Ta2Se (P-3m1) by optB86b-vdW → volume 19.8 Å³/atom; vs experiment: Ta2Se (P4/nmm): volume 18.67 Å³/atom (diffraction)
calcium gallium oxide Ca₅Ga₆O₁₄ (No. 36) by HSE06 hybrid DFT → theoretical smallest direct band-gap energy E_g,dir 4.91 eV, theoretical band gap including spin-orbit coupling 4.91 eV
Ga₂GeO₅ (No. 58) by r2SCAN meta-GGA (remark: no self-trapped carrier was found) → self-trapping energy of the electron polaron 0.00 eV
magnesium cadmium sulfide Mg₃CdS₄ (No. 221) by r²SCAN+rVV10 → enthalpy of formation -1.44 eV/atom
intermetallic ZrCu₄Ag (No. 216) by r²SCAN+rVV10 → volume 13.7 Å³/atom
BiCuOTe (No. 129) by r2SCAN meta-GGA → density ρ 8.84 g/cm3, energy above the lowest-energy combination of other phases 24 meV atom⁻¹, cohesive energy 3.42 eV/atom
mercury zinc telluride HgZnTe₂ (No. 115) by r²SCAN+rVV10 → net spin moment 0.00 μB/atom
niobium oxide NbO₂ (No. 88), spin polarization neglected by r2SCAN meta-GGA → volume 11.7 Å³/atom